Simulation summary

Compound	Symmetry	experiment	Functional	Calculated band gap [eV]
AgI (silver(I) iodide)	#63	AgI (P63mc): band gap = 2.8 eV	r²SCAN	1.42
GeS	Cmcm	GeS (Pnma): band gap = 1.59 eV (single crystal, room-temperature absorption)	HSE06	0.60
Rb2ThO3	#12	-	HSE06	4.83
CsCu4SeS2	#123	-	r²SCAN	0.00
RbYSe4	#125	-	HSE06	1.25
KNa2BP2	#12	-	DD-RSH-CAM	3.20
KAuS	#63	-	HSE06	3.08
ICl3 (iodine trichloride)	#2	-	DD-RSH-CAM with spin-orbit coupling	3.64